Q: What does HSE06 give for O6 Sb1 Sc1 Ta1 (P4₂nm)?
A: The theoretical bandgap is 0.0 eV.

Q: What does HSE06 give for As1 Te1 (C2)?
A: The theoretical bandgap is 1.1 eV.

Q: What does HSE06 give for Fe1 O6 Pt1 Sn1 (P4₂nm)?
A: The theoretical bandgap is 0.8 eV.

Q: What does HSE06 give for alpha-MnS?
A: The theoretical bandgap is 2.9 eV.

Q: What does HSE06 give for TlCuThSe3 (Cmcm)?
A: The theoretical bandgap is 2.3 eV.

Q: What does r2SCAN+U give for Fe1 Mg3 O4 (P2₁/m)?
A: The theoretical bandgap is 2.5 eV.

Task: estimate the r2SCAN+rVV10 result for C₇H₄BrN₃O₂ (P2₁/c).
Answer: theoretical bandgap 1.9 eV

Task: estimate the HSE06 result for YSeCl (Pmmn).
Answer: theoretical bandgap 3.2 eV

Q: What does HSE06 give for Mn3Fe(PO4)4 (Cm)?
A: The theoretical bandgap is 2.9 eV.

Q: What does HSE06 give for Be2 Br8 Cs1 Sb1 (R3̄)?
A: The theoretical bandgap is 3.5 eV.

Task: estimate the r2SCAN+rVV10 result for Pr1 S4 Sm1 Tl2 (P2/m) (remark: 4f levels left out).
Answer: theoretical bandgap 1.7 eV

Task: estimate the HSE06 result for TiMnPtGa (F-43m).
Answer: theoretical bandgap 0.0 eV

Q: What does r²SCAN give for Co1 Ga1 Li1 V1 (F4̄3m)?
A: The theoretical bandgap is 0.8 eV.

Q: What does HSE06 give for ordered CaZr₀.₂₅Ti₀.₇₅SiO₅ (P1̄)?
A: The theoretical bandgap is 4.7 eV.

Task: estimate the r²SCAN result for Ga1 Hf2 Mn1 (P4/mmm).
Answer: theoretical bandgap 0.0 eV

Task: estimate the HSE06 result for CdZn3S4 (P-43m).
Answer: theoretical bandgap 2.9 eV
As measured, Cd0.25Zn0.75S (alloy, P63mc) has a band gap of 3.2 eV (film, optical absorption).